Computed values

Al$_3$Pd$_2$Sm [P6/mmm, #191]
functional: LAK
formation energy: -0.81 eV/atom

aluminium tribromide (AlBr<sub>3</sub>) [P2<sub>1</sub>/c]
functional: AM05
remark: it relaxed far from the starting structure
formation energy: -1.09 eV/atom
experiment: formation enthalpy -511.3 kJ/mol (monoclinic, 298 K)

dinickel orthosilicate spinel
functional: vdW-DF2
formation energy: -1.76 eV/atom
experiment: formation enthalpy -1390 kJ/mol (powder, 298.15 K)

GaMo4S8 [F-43m]
functional: PBE+D3
formation energy: -0.84 eV/atom